First-principles data

[HISS] GeSi3 (1 0 0) (Pmmn), 7.8 Å film, hydrogen-capped: calculated band gap = 2.16 eV
[hybrid DFT (HSE06)] tetragonal NbLaO4 (1 0 1), 14.6 Å film: calculated band gap = 5.41 eV [experiment: bulk NbLaO4 (monoclinic fergusonite, C2/c): band gap = 4.35 eV (powder, UV-vis diffuse reflectance)]
[hybrid DFT (HSE06)] AlAuHf (P-6m2): calculated band gap = 0.00 eV
[DFT-PBEsol] rhombohedral Po (10-10), 5.5 Å film: calculated band gap = 0.00 eV [experiment: bulk Po (β, simple rhombohedral, R-3m): band gap = 0 eV (metallic, no gap)]
[DFT (r2SCAN)] NiCrN2 (I-42d) (remark: doubtful): calculated band gap = 0.00 eV
[sX-LDA] In2Al2P3As (P3m1), (11-20) surface, 4.0 Å film: calculated band gap = 2.39 eV
[DFT-PBEsol] Sr2P (10-11) (R-3m), 11.2 Å film: calculated band gap = 0.00 eV
[hybrid DFT (HSE06)] CuAuBa2 (11-20) (R3m), 9.1 Å film: calculated band gap = 0.00 eV
[HSE06+D3(BJ)] NbSnTe3Se (Pm): calculated band gap = 0.00 eV
[hybrid DFT (HSE06)] O3-TiNaS2 (11-20) (R-3m), 6.9 Å film (remark: doubtful): calculated band gap = 0.27 eV
[DD-r2SCANH] Zr4Ca3SrO12 (Pm): calculated band gap = 6.38 eV
[hybrid DFT (HSE06)] IrFeYSi2 (1 0 0) (I-4m2), 4.0 Å film: calculated band gap = 0.00 eV
[GAM] Pb4CdTeSSe3 (Pm): calculated band gap = 0.64 eV
[mBEEF] Mn2PrGe2 (1 0 0) (I4/mmm), 3.9 Å film: calculated band gap = 0.00 eV
[DFT-PBEsol] NbZr2Hf2N5 (I4mm): calculated band gap = 0.00 eV
[HISS] Cu8AgPt3, (001) slab, about 13 Å thick ({111} on the underlying cubic axes), with Ir for the outermost Cu: calculated band gap = 0.00 eV
[DFT-PBEsol] Cu4Ag3 (R-3m): calculated band gap = 0.00 eV
[DFT (r2SCAN)] Ta10Nb3 (P-1), (010) surface, 10.8 Å film: calculated band gap = 0.00 eV
[hybrid DFT (HSE06)] Rb2LiCrI6, (10-10) film, about 14 Å thick (on the ordered crystal's own axes), with Br for the outermost I: calculated band gap = 2.08 eV
[hybrid DFT (HSE06)] Ni4PtFe3 (Cmmm): calculated band gap = 0.00 eV
[hybrid DFT (HSE06)] MgCa2S3 (0 1 0) (Immm), 13.8 Å film: calculated band gap = 3.81 eV
[DFT-PBEsol] hexagonal ZrO (10-10), 7.6 Å film: calculated band gap = 0.00 eV
[DD-RSH-CAM] TiLi2Cs2Te4 (P2): calculated band gap = 2.41 eV
[hybrid DFT (HSE06)] Ta15Pb2O32 (R-3): calculated band gap = 0.00 eV